Calculated properties

Calculations on wurtzite AlP with r2SCAN yield a density ρ of 2.348 g cm⁻³, a ⟨dNN⟩ of 2.367 Å, an a-axis length of 3.862 Å, a lattice parameter c of 6.346 Å and an average nearest-neighbor distance at the 4-coordinate Al site of 2.370 Å. Measurements on AlP (cubic, F-43m) find a density of 2.4 g/cm³ (300 K).

Calculations on niningerite (MgS) with PBEsol yield a density ρ of 2.690 g cm⁻³, a ⟨dNN⟩ of 2.591 Å, an a-axis length of 5.182 Å and an average nearest-neighbor distance at the 6-coordinate S site of 2.591 Å. Measurements on it find a density of 2.68 g/cm³ (cubic, 298 K) and a = 5.2 Å (cubic, 298 K).

Calculations on Ge2ZrTiO6 [I4mm] with r2SCAN yield a density ρ of 4.710 g cm⁻³, a ⟨dNN⟩ of 1.951 Å, an a-axis length of 5.419 Å, a lattice parameter c of 9.130 Å and an average nearest-neighbor distance at the 8-coordinate Ge site of 2.557 Å.

With rev-vdW-DF2, we obtain for GaSb [Pa-3, no. 205] a density ρ of 5.929 g cm⁻³, a ⟨dNN⟩ of 2.663 Å, an a-axis length of 7.542 Å and a shortest Ga nearest-neighbor distance of 2.663 Å. Measurements on GaSb (sphalerite, F-43m) find a density of 5.619 g/cm³.

With PBEsol, we obtain for spinel Y2CdSe4 [Fd-3m, no. 227] a density ρ of 5.132 g cm⁻³, a ⟨dNN⟩ of 2.699 Å, an a-axis length of 11.62 Å and an average nearest-neighbor distance at the 4-coordinate Cd site of 2.645 Å. As measured, it has a = 11.65 Å (spinel).

Calculations on InGa2As3 [P3m1, no. 156] with PBEsol (remark: doubtful) yield a density ρ of 5.400 g cm⁻³.

Calculations on trirutile-type Li2MoF6 [P42/mnm] with PBEsol yield a density ρ of 3.721 g cm⁻³, a ⟨dNN⟩ of 1.969 Å, an a-axis length of 4.659 Å, a lattice parameter c of 9.204 Å and an average nearest-neighbor distance at the 6-coordinate Mo site of 1.961 Å. In the lab, it shows a = 4.686, c = 9.191 Å (diffraction).

Calculations on VB [Fm-3m] with LDA yield a density ρ of 5.482 g cm⁻³, a ⟨dNN⟩ of 2.107 Å, an a-axis length of 4.214 Å and an average nearest-neighbor distance at the 6-coordinate B site of 2.107 Å. When VB (CrB type, Cmcm) is measured, the density is 5.44 g/cm³ (pycnometry).

Calculations on In4B2As3Sb3 [C2, no. 5] with r2SCAN yield a density ρ of 5.868 g cm⁻³, a ⟨dNN⟩ of 2.354 Å, an a-axis length of 17.26 Å, a cell length b of 6.022 Å, a lattice parameter c of 5.833 Å and an angle between the a and c axes of the conventional cell of 91.50 degrees.

Calculations on Rb2PbO3 [Cmcm, no. 63] with PBEsol yield a density ρ of 5.842 g cm⁻³, a ⟨dNN⟩ of 2.316 Å, an a-axis length of 10.78 Å, a cell length b of 7.464 Å, a lattice parameter c of 6.024 Å and an average nearest-neighbor distance at the 5-coordinate Rb site of 2.924 Å. Experiment gives Rb2PbO3 (Pnma) a density of 5.69 g/cm³ (directly measured, not X-ray density).

With r2SCAN, we obtain for Ba2ZrSnO6 [P4/mmm, no. 123] a density ρ of 6.649 g cm⁻³, a ⟨dNN⟩ of 2.250 Å, an a-axis length of 5.884 Å, a lattice parameter c of 4.189 Å and an average nearest-neighbor distance at the 6-coordinate Zr site of 2.094 Å.

Calculations on Ag3SI [R3] with PBE yield a density ρ of 6.662 g cm⁻³, a ⟨dNN⟩ of 2.657 Å, an a-axis length of 6.966 Å, a lattice parameter c of 8.586 Å and a shortest Ag nearest-neighbor distance of 2.568 Å. Measurements on it find a = 6.883, c = 8.43 Å (diffraction). Measurements on Ag3SI (β, Pm-3m) find a density of 6.86 g/cm³ (single crystal, measured density).

With PBE, we obtain for CoAu2InBi [P3m1, no. 156] a density ρ of 11.50 g cm⁻³, a ⟨dNN⟩ of 2.765 Å, an a-axis length of 4.432 Å, a lattice parameter c of 6.593 Å and an average nearest-neighbor distance at the 11-coordinate Bi site of 3.255 Å.

With PBE, we obtain for Ta4CBr [P4mm, no. 99] a density ρ of 13.04 g cm⁻³, a ⟨dNN⟩ of 2.511 Å, an a-axis length of 3.208 Å, a lattice parameter c of 10.10 Å and an average nearest-neighbor distance at the 5-coordinate C site of 2.264 Å.

With rev-vdW-DF2, we obtain for PdTe2 [Pa-3, no. 205] a density ρ of 8.182 g cm⁻³, a ⟨dNN⟩ of 2.744 Å, an a-axis length of 6.646 Å and an average nearest-neighbor distance at the 3-coordinate Te site of 2.744 Å. Experimentally, PdTe2 (CdI2 type, P-3m1) has a density of 8.29 g/cm³ (polycrystal).

With PBEsol, we obtain for AuCd3 [Pm-3m, no. 221] (+1.6% biaxial strain in the (001) plane) a density ρ of 11.50 g cm⁻³, a ⟨dNN⟩ of 2.991 Å, a smallest first-neighbour distance of cadmium of 2.991 Å, a largest Cd–ligand distance in the first coordination shell of 3.053 Å and a (001) out-of-plane strain of -2.573 %. When unstrained AuCd3 (Cu3P type, P63cm) is measured, the density is 10.88 g/cm³ (X-ray density, X-ray diffraction).

With PBEsol, we obtain for SnGe2HfO8 [Cmm2, no. 35] a density ρ of 7.281 g cm⁻³, a ⟨dNN⟩ of 1.930 Å, an a-axis length of 6.499 Å, a cell length b of 6.538 Å, a lattice parameter c of 6.124 Å and an average nearest-neighbor distance at the 6-coordinate Hf site of 2.056 Å.

With PBEsol, we obtain for TaNbMoP3 [P-6] a density ρ of 8.508 g cm⁻³, a ⟨dNN⟩ of 2.481 Å, an a-axis length of 5.655 Å, a lattice parameter c of 3.262 Å and an average nearest-neighbor distance at the 6-coordinate Nb site of 2.503 Å.

Calculations on B2NAs [Cmm2, no. 35] with r2SCAN+D3(BJ) yield a density ρ of 3.274 g cm⁻³, a ⟨dNN⟩ of 1.582 Å, an a-axis length of 2.902 Å, a cell length b of 7.470 Å, a lattice parameter c of 5.173 Å and an average nearest-neighbor distance at the 3-coordinate As site of 1.885 Å.

Calculations on BiSbSe3 [R3m, no. 160] with r2SCAN yield a density ρ of 6.942 g cm⁻³, a ⟨dNN⟩ of 2.837 Å, an a-axis length of 4.094 Å, a lattice parameter c of 28.06 Å and an average nearest-neighbor distance at the 6-coordinate Se site of 2.982 Å.

With r2SCAN+D3(BJ), we obtain for TiMoS4 [P-6m2, no. 187] a density ρ of 4.079 g cm⁻³, a ⟨dNN⟩ of 2.413 Å, an a-axis length of 3.243 Å, a lattice parameter c of 12.16 Å and an average nearest-neighbor distance at the 6-coordinate Ti site of 2.408 Å.

With PBEsol, we obtain for InAg3 [Fm-3m, no. 225] a density ρ of 10.21 g cm⁻³, a ⟨dNN⟩ of 2.850 Å, an a-axis length of 6.582 Å and an average nearest-neighbor distance at the 8-coordinate Ag site of 2.850 Å.

With PBE, we obtain for δ-FeSe (remark: doubtful) a density ρ of 6.988 g cm⁻³, a ⟨dNN⟩ of 2.530 Å and an average nearest-neighbor distance at the 8-coordinate Fe site of 2.538 Å. Measurements on it find a density of 6.7 g/cm³ (hexagonal, 298 K).

With PBEsol, we obtain for In [Cmce] (remark: doubtful) a density ρ of 6.730 g cm⁻³. In the lab, In (tetragonal, I4/mmm) shows a density of 7.286 g/cm³.